{"formula": "In2PAs", "sg": "P-4m2", "xc": "rSCAN", "energy relative to the Cm phase [meV atom⁻¹]": 1.59}
{"formula": "cotunnite HfO2", "sg": "Pnma", "case": "+2% biaxial strain in the (010) plane, other dimensions held", "observed": "unstrained HfO2 (monoclinic, P21/c): smallest direct gap 5.61 eV (powder, 300 K, diffuse reflectance)", "xc": "HSE06@PBE", "calculated lowest direct band-gap energy E_dir [eV]": 4.991}